Calculated properties

PET-MAD-S 1.6 (machine-learned potential) gives tetragonal strontium aluminum tantalate (P4/mmm) a volume per atom of 12.0 Å³/atom.
GW (G₀W₀@PBE) gives gallium nitride (under an applied pressure of 8 GPa) a computed min. direct gap of 3.249 eV. As measured, GaN (wurtzite, P63mc) at ambient pressure has a band gap of 3.4 eV (at Γ).
LDA predicts that tetragonal CoMo (P4/mmm) (remark: doubtful) has a DOS within ~0.2 eV of EF of 0.626 states/eV per atom.
mBJ gives orthorhombic GeLiNO (Pca2_1) a CBM effective mass of 0.50 m_e.
r²SCAN gives RuCoTiSi6 (I4mm) a DOS within ~0.2 eV of EF of 0.434 states/eV per atom.
PBE gives rhombohedral ordered In0.5Ga0.5AlO3 (R3) (remark: doubtful: it includes the strain energy of another functional's geometry) an E_f of -2.27 eV atom⁻¹.
PBE gives AgCuZn2 (P4/mmm) (+3% uniaxial strain along [110]) an average strain perpendicular to the loading direction of -1.109 %.
LDA gives tetragonal AgZr2 (I4/mmm) a volume per atom of 20.0 Å³/atom. Experimentally, it has a volume of 21.08 Å³/atom (diffraction).
GLLB-SC predicts that CuPt-ordered GaP0.5As0.5 (under biaxial strain of +0.75% in the (0001) plane) has a CBM effective mass of 0.08 m_e.
PBE predicts that orthorhombic HfO6Si2 (C222) (uniaxially strained by +1% along [010]) has a unit-cell parameter a of 5.206 angstrom, a unit cell dimension b of 10.00 angstrom, a c-axis lattice parameter of 5.986 angstrom, a density of 3.523 g/cm^3, an average nearest-neighbor distance of 1.665 angstrom and a shortest center-to-vertex distance in the Hf coordination polyhedron of 1.949 angstrom.
PBEsol predicts that orthorhombic Fe2Ni2PdPt3 (Pmm2) (uniaxially strained by -1.6% along [001]) has a DOS within ~0.2 eV of EF of 0.927 states/eV per atom, an electron spin polarization in an energy window around EF of -52.18 %, a maximum local spin moment of 3.097 Bohr magnetons, a ΔE vs. the undeformed cell of 1.878 meV per atom and a tension-positive uniaxial stress of -2.683 GPa.
PBEsol predicts that tetragonal BO4Sb (I-4) has an E_f of -1.69 eV atom⁻¹.
LDA gives orthorhombic Fe3MnPd2Pt2 (Pmmm) a DOS within ~0.2 eV of EF of 1.367 states/eV per atom, an electron spin polarization in an energy window around EF of -17.34 % and a maximum local spin moment of 2.785 Bohr magnetons.
PBE gives KBiO2 (R-3m) a unit-cell parameter a of 3.621 angstrom, a c-axis lattice parameter of 18.93 angstrom, a density of 6.491 g/cm^3 and an average nearest-neighbor distance of 2.542 angstrom.
PBE+D3(BJ) gives monoclinic ReSe6SnW (Cm) ((001) plane strained biaxially by +2%, remaining dimensions unchanged) (remark: doubtful) a DOS within ~0.2 eV of EF of 0.351 states/eV per atom.
HSE06@PBE predicts that trigonal ordered HfS0.5Se1.5 (P3m1) has a computed band gap of 1.02 eV. In the lab, HfS0.5Se1.5 (alloy, P-3m1) shows a band gap of 1.35 eV (300 K, optical absorption edge).
optB86b-vdW gives zinc-blende aluminum phosphide a Hill-averaged Poisson ratio of 0.267, a Vickers hardness predicted by an empirical model of 7.091 GPa, a longitudinal sound velocity vl (polycrystalline) of 7.970 km/s, a polycrystalline shear wave velocity of 4.491 km/s and a Debye temperature ΘD from the average sound velocity of 542.0 K. As measured, it has a Knoop hardness of 500 kgf/mm² (zincblende) and a Debye temperature of 687 K (300 K).
LDA gives Ti3Cr3C2N4 (P3m1) a volume per atom of 8.6 Å³/atom.
PET-OMat-S (machine-learned potential) gives pyrite-type titanium dioxide (Pa-3) (under an applied pressure of 3 GPa) a volume per atom of 9.7 Å³/atom. Experiment gives TiO2 (P42/mnm) at ambient pressure a volume of 10.39 Å³/atom (300 K, diffraction).
PBEsol+D3 predicts that monoclinic ordered In0.75Ga0.25Te0.25Se0.75 (Pm) (under biaxial strain of -2.25% in the (001) plane) has a hole effective mass (harmonic mean over directions) of 0.223 m_e.
PBE gives tetragonal HfO6PbSr2 (P4/mmm) (remark: without LO-TO splitting) a highest-frequency Γ mode without LO–TO splitting of 726 cm-1.
Tersoff (force field) gives cubic ordered Si0.125Ge0.875 (P-43m) a volume per atom of 22.3 Å³/atom.
r²SCAN predicts that Rb5Cd2As3 (I4/mmm) has a volume per atom of 33.1 Å³/atom.
PET-OMat-S (machine-learned potential) predicts that Mn2CoNi (P4/mmm) has a polycrystalline shear modulus in the Voigt-Reuss-Hill approximation of 73.67 GPa, a polycrystalline Young's modulus (Hill) of 192.8 GPa, an elastic stiffness constant C11 of 225.9 GPa, an elastic stiffness constant C12 of 147.6 GPa, an elastic stiffness constant C13 of 132.6 GPa and an elastic stiffness constant C33 of 235.3 GPa.
PBEsol predicts that trigonal ordered Si0.5Ge0.5 (P3m1) has a volume per atom of 21.4 Å³/atom.
MS2 gives TaIr2WO8 (Cmm2) (remark: doubtful: it includes the strain energy of another functional's geometry) an E_f of -1.63 eV atom⁻¹.
PBEsol predicts that monoclinic ordered YTa0.5Nb0.5O4 (C2) (uniaxially strained by +1.2% along [100]) has a computed min. direct gap of 3.873 eV.
rev-vdW-DF2 gives tetragonal ordered Si2.5Ge0.5C2 (I-4) (under biaxial strain of -1% in the (001) plane) a ΔE vs. the undeformed cell of 2.621 meV per atom and a ⟨σ∥⟩ (tension positive) of -3.486 GPa.
PBE+U predicts that orthorhombic EuSc2Se4 (Pnma) has a volume per atom of 24.9 Å³/atom.
PBEsol predicts that ScInN2 (Cm) (-3.6% uniaxial strain along [100]) has a longest In bond length in the first coordination shell of 2.366 angstrom and an average strain perpendicular to the loading direction of 1.166 %.
PBE gives trigonal OTi3 (P312) a computed band gap of 0.00 eV.
SCAN gives rock-salt HfN (Fm-3m) an elastic stiffness constant C44 of 122.1 GPa, a Hill-averaged Poisson ratio of 0.262, a longitudinal sound velocity vl (polycrystalline) of 6.039 km/s, a polycrystalline shear wave velocity of 3.431 km/s and a Debye temperature ΘD from the average sound velocity of 505.3 K. In experiments on it, the C44 is 150 GPa (rock salt), the Poisson's ratio is 0.25 (cubic) and the Debye temperature is 421 K (calorimetric).